Computed values

## orthorhombic TiV2SiC4 [Pmm2]
PBEsol results
incompressibility: 204 GPa

## TiAuIn [F-43m]
PET-OMAD-S (machine-learned potential) results
incompressibility: 121 GPa

## rhombohedral CoPtSi4 [R-3m]
MS0 results
density of states within about 0.2 eV of the Fermi energy: 0.181 states/eV per atom

## tetragonal TaCuAl2 [P4/mmm]
r²SCAN results
incompressibility: 156 GPa

## TlBiF4 [P4/mmm]
PBEsol results
formation energy: -2.2 eV per atom

## cubic NaCaAs [F-43m], lattice fixed to that of NaCaP
HSE06 results
computed VBM–CBM gap: 2.5 eV

## tetragonal CrAg8 [I4/mmm]
PBEsol results
magnetic moment per atom: 0.5 μB per atom

## tetragonal LaIrSn3 [I4mm]
LDA results
remark: doubtful: it includes the strain energy of another functional's geometry
formation energy: -0.6 eV per atom

## rhombohedral KY2NbO6 [R3]
LDA results
remark: doubtful
hole effective mass (harmonic mean over directions): 2.523 m₀

## MnMo4 [R-3m]
r²SCAN results
remark: not the ground state
volume: 15 Å^3/atom

## orthorhombic ordered MgPb2S2.5Se0.5 [Pmm2]
HSE06 results
lattice parameter a: 3.995 Å
lattice parameter b: 5.869 Å
cell parameter along the c axis: 12.39 Å
mass per unit volume: 6.384 g cm⁻³
nearest-neighbor distance averaged over all atoms: 2.752 Å

## Ca2V2O7 [P-1]
SOGGA11-X results
computed minimum direct band gap: 6.838 eV
lab value: band gap = 2.67 eV (powder, UV-visible absorption edge)

## trigonal Pd9InSn2 [P-3m1]
r²SCAN results
formation energy: -0.5 eV per atom

## tetragonal cadmium diarsenide [I4122]
HSE06 results
remark: doubtful: it includes the strain energy of another functional's geometry
formation energy: -0.2 eV per atom
lab value: formation enthalpy = -18 kJ/mol

## NbRh2Zn [I4/mmm]
r²SCAN results
mass per unit volume: 10.38 g cm⁻³
nearest-neighbor distance averaged over all atoms: 2.687 Å
lattice parameter a: 4.080 Å
cell parameter along the c axis: 6.997 Å
average distance from the Nb site to its 12 nearest neighbors: 2.753 Å

## CuBiOTe [P4/nmm], -1.5% uniaxial strain along [100]
PBEsol results
remark: without LO-TO splitting
highest-frequency Γ mode without LO–TO splitting: 387 cm-1

## LiScNiPb [F-43m]
WC results
hole effective mass (harmonic mean over directions): 0.352 m₀

## rhombohedral Cd2HfSnO6 [R3]
PBEsol results
isotropic shear modulus μ (Hill approximation): 75.76 GPa
VRH-averaged elastic modulus E: 198.9 GPa
maximum phonon frequency at Γ (simulation cell): 725.7 cm-1
mixing enthalpy with respect to R3c CdSnO3 and R3c CdHfO3: -4.227 meV/atom
Poisson's ratio (Hill): 0.312
longitudinal sound velocity vl (polycrystalline): 5.821 km/s

## tetragonal BaLa2Ag [P4mm]
r²SCAN+SOC results
volume: 37 Å^3/atom

## tetragonal LaPdZnGe2 [I-4m2], under biaxial strain of +2% in the (110) plane
PBEsol results
computed VBM–CBM gap: 0.0 eV

## orthorhombic ordered Cd0.4Zn0.6S [Imm2]
r²SCAN results
computed minimum direct band gap: 2.045 eV

## tetragonal ordered Sc0.5Al0.5N [P4/mmm], under biaxial strain of -1.2% in the (001) plane
HSE06 results
strain along the (001) plane normal: 0.849 %

## CuAu-ordered copper gallium sulfide
LDA results
min. optical phonon freq. at Γ (imag. as negative): 84.10 cm-1

## Pd2Pt2Al [C2/m]
EAM (force field) results
volume: 15 Å^3/atom

## orthorhombic ordered In0.2Ga0.8As0.4Sb0.6 [Imm2], under biaxial strain of +1% in the (001) plane
HISS results
computed VBM–CBM gap: 0.8 eV

## TaCu2Al [Fm-3m]
vdW-DF3-opt2 results
remark: without LO-TO splitting
highest-frequency Γ mode without LO–TO splitting: 266 cm-1

## In4GaP3As2 [R3m]
HSE06 results
computed VBM–CBM gap: 0.7 eV

## tetragonal RhAg5 [P4/mmm]
HSEsol results
remark: without LO-TO splitting
highest-frequency Γ mode without LO–TO splitting: 190 cm-1

## monoclinic GaY2BP4 [Pm]
PET-OMat-S (machine-learned potential) results
min. optical phonon freq. at Γ (imag. as negative): 40.57 cm-1

## Sr2CaO3 [P-3m1]
SOGGA results
remark: without LO-TO splitting
highest-frequency Γ mode without LO–TO splitting: 466 cm-1

## InAl3 [C2/m]
PBEsol results
density of states within about 0.2 eV of the Fermi energy: 0.432 states/eV per atom
mean Fermi velocity ⟨vF⟩: 12.29 10⁵ m/s
ħω_p (directional average): 11.35 eV
mean ρ0 × λ over crystal directions: 5.883 10⁻¹⁶ Ω m²

## orthorhombic WPt [Pmma], lattice fixed to that of TaPt
HISS+SOC results
computed VBM–CBM gap: 0.0 eV